Nb3Rh3Pt2 (Pmmm) was studied in DFT (r2SCAN), where its cell volume per atom equals 15.4 Å^3/atom. Within DFT (r2SCAN), Ta5Si (Cmmm) is found to have a cell volume per atom of 17.2 Å^3/atom. ZrPdZn4 (P6/mmm) was studied in DFT (r2SCAN), where its cell volume per atom equals 15.4 Å^3/atom. Within r²SCAN+rVV10, Ta2Se3S (P-6m2) is found to have a cell volume per atom of 21.7 Å^3/atom. Mg2Ir5B2As (P4/mbm) was studied in DFT (r2SCAN), where its cell volume per atom equals 13.1 Å^3/atom. Within DFT (r2SCAN), Fe5ZnAl2 (I4/mmm) is found to have a cell volume per atom of 12.4 Å^3/atom. Within DFT (r2SCAN), GdCo3B2 (P6/mmm) is found to have a cell volume per atom of 10.9 Å^3/atom. Experiment gives GdCo3B2 (P6/mmm) a volume of 11.29 Å³/atom (diffraction). Cs2HfTe3 (Cmcm) was studied in r²SCAN+rVV10, where its cell volume per atom equals 43.8 Å^3/atom. La6Ir3Ag (P2_1/m) was studied in DFT (r2SCAN), where its cell volume per atom equals 30.3 Å^3/atom. LiCuInF6 (P4_2nm) was studied in r²SCAN+U, where its cell volume per atom equals 11.8 Å^3/atom. Within DFT (r2SCAN), InIrSe3 (C2/m) is found to have a cell volume per atom of 23.2 Å^3/atom. Within DFT (r2SCAN), MnFe5Co6 (Immm) is found to have a cell volume per atom of 11.5 Å^3/atom. Within DFT (r2SCAN), Y2ScFe9 (R-3m) is found to have a cell volume per atom of 15.3 Å^3/atom. Within DFT (r2SCAN), TaAgAl (P2_1/m) is found to have a cell volume per atom of 16.7 Å^3/atom. Within DFT (r2SCAN), FeNi6Pd2 (C2/m) is found to have a cell volume per atom of 11.8 Å^3/atom. Within DFT (r2SCAN), AgHg(CO3)2 (C2/c) is found to have a cell volume per atom of 12.1 Å^3/atom.